First-principles data

Within DFT-PBEsol, Ta2MoHg [Fm-3m] is found to have a volume of 17.5 Å³/atom.
cubic aluminium antimonide was studied in PET-MAD-S 1.6+D3(BJ) (machine-learned potential), where its volume equals 29.1 Å³/atom. Experimentally, it has a volume of 28.86 Å³/atom (diffraction).